* RhTeY (space group F-43m): r2SCAN+rVV10 volume per atom 22.6 Å^3/atom
* N₃V₃YZr₂ (space group Pmm2): r2SCAN meta-GGA volume per atom 13.5 Å^3/atom
* AgAlBaHgS₄ (space group I-4): HSE06 hybrid DFT volume per atom 24.1 Å^3/atom
* HfNi₁₅O₅₆Y₁₆ (space group R-3m): r2SCAN+U volume per atom 10.9 Å^3/atom
* RhRu3Te8 (space group R-3): r2SCAN meta-GGA volume per atom 22.4 Å^3/atom
* Al₂Pd₂Pt₃ (space group Ibam): r2SCAN meta-GGA volume per atom 14.9 Å^3/atom
* Se₃Te (space group P3₁21): r2SCAN+rVV10 volume per atom 28.9 Å^3/atom
* Ag₂Ba₂NiO₂Se₂ (space group I4/mmm): r2SCAN meta-GGA volume per atom 19.8 Å^3/atom
* AcBi₁₁O₃₆PbSc₁₀Ti (space group P1): r2SCAN meta-GGA volume per atom 13.9 Å^3/atom
* monoclinic Bi₂Rh: r2SCAN+rVV10 volume per atom 24.4 Å^3/atom [measured: volume = 24.14 Å³/atom (diffraction)]
* manganese uranate (space group Cmmm): r2SCAN+U volume per atom 13.1 Å^3/atom [measured: MnUO4 (Imma): volume = 13.06 Å³/atom (diffraction)]
* Al₂CuGa₂Sb₃Te₂ (space group I-4m2): r2SCAN meta-GGA volume per atom 28.4 Å^3/atom
* Ga12O17S (space group Cm): r2SCAN meta-GGA volume per atom 10.9 Å^3/atom
* Hf₂NiS₄ (space group C2/m): r2SCAN meta-GGA volume per atom 18.9 Å^3/atom
* Ag16RhB15O32 (space group P1): r2SCANh volume per atom 14.3 Å^3/atom
* Be₃Te₅Zn₂ (space group Cmc2₁): r2SCAN meta-GGA volume per atom 25.0 Å^3/atom